At the r²SCAN level, ScHfTc2 (Fm-3m) shows a formation energy from the elements of -0.27 eV per atom.
At the r2SCAN+D4 level, SbBrF2 (P2_1/c, No. 14) shows a formation energy from the elements of -1.86 eV per atom.
According to GGA-PBE, Mo5Si2P (I4/mcm) has a theoretical density of 8.26 g/cm³, an energy relative to competing phases of 86 meV per atom, an E_coh per atom of 5.88 eV per atom and a DOS at the Fermi level of 0.88 per eV per atom.
According to r2SCAN+rVV10, RbBaI3 (R-3, No. 148) has a calculated band gap of 4.55 eV.
At the a test of r2SCAN+U's magnetic order (no splitting calculated) level, Cr2VF6 (P21/c) shows a HSE06-calculated average altermagnetic (AM) splitting of opposite-spin bands of 0.000 eV.
At the GGA-PBE level, TbCoGa5 (P4/mmm) (remark: 4f moments left out) shows a net magnetic moment μ of 0.00 Bohr magnetons per atom.
According to GGA-PBE, Cr3Be (Pm-3n, No. 223) has a mean atomic volume of 10.7 Å3/atom.
According to r²SCAN, Ta2CCl2 (R-3m, No. 166) has a theoretical density of 8.35 g/cm³, an E_coh per atom of 6.31 eV per atom and a DOS at the Fermi level of 0.26 per eV per atom.
According to r²SCAN, ZrRu3B (Pm-3m, No. 221) has a G of 151.4 GPa and a Young modulus of 379 GPa.
At the r2SCAN+rVV10 level, CdTeO3 (R-3, No. 148) shows a formation energy from the elements of -1.22 eV per atom. In experiments on CdTeO3 (amorphous), the formation enthalpy is -618 kJ/mol, or -1.28 eV/atom.
According to HSE, CaGaSiN3 (Cc, No. 9) has a calculated band gap of 4.81 eV.
At the r²SCAN level, YFeAsN (Cmcm) shows a mean atomic volume of 15.9 Å3/atom.
According to r²SCAN, Rh4PbBiSb2 (Pm, No. 6) (spin-paired calculation) has a bulk modulus B of 119 GPa.
At the r2SCAN+rVV10 level, FeOF (Amm2) shows a theoretical density of 4.17 g/cm³, an energy relative to competing phases of 100 meV per atom and an E_coh per atom of 4.93 eV per atom. Experimentally, FeOF (rutile, P42/mnm) has a density of 4.58 g/cm³ (X-ray density, X-ray cell).
According to HSE, RbLaTiO4 (P4/nmm, No. 129) has a calculated Eg^dir of 4.21 eV.
According to r2SCAN+U fit to orders, K8Ni2Mo3O16 (P1, No. 1) (transition: Curie) has a Weiss temperature θ from a fit to spin-configuration energies of 11 K.
According to r²SCAN, ScCrTe6 (R-3, No. 148) has a theoretical density of 5.52 g/cm³, an energy relative to competing phases of 165 meV per atom and an E_coh per atom of 3.07 eV per atom.
At the r²SCAN level, ThFe3Co2 (P6/mmm, No. 191) shows a mean atomic volume of 15.0 Å3/atom.
According to r2SCAN+U, Cs2NiFeO4 (I-4, No. 82) has a largest atom-resolved magnetic moment of 3.61 μ_B, a μ0M of 0.16 T and a lowest energy among non-FM spin configurations, referenced to FM of -423 meV per magnetic atom.
According to DD-r2SCANH, BePO2F3 (Ima2, No. 46) has a difference between the lowest direct and fundamental band gaps (E_dir − Eg) in DD-r2SCANH of 0.15 eV.
According to r2SCAN+rVV10, Na2O2 (P-62m, No. 189) has a mean atomic volume of 12.0 Å3/atom. When it is measured, the volume is 12.40 Å³/atom (diffraction).
According to r²SCAN, Zn2Mn7S9 (P3m1) has a formation energy from the elements of -1.08 eV per atom.
According to HSEsol, Ba2SrCaO4 (P-3m1, No. 164) has a net magnetic moment μ of 0.00 Bohr magnetons per atom.
According to r²SCAN, LiBeH3 (P2_1, No. 4) has a mean atomic volume of 8.6 Å3/atom. As measured, LiBeH3 (Pnma) has a volume of 6.30 Å³/atom (diffraction).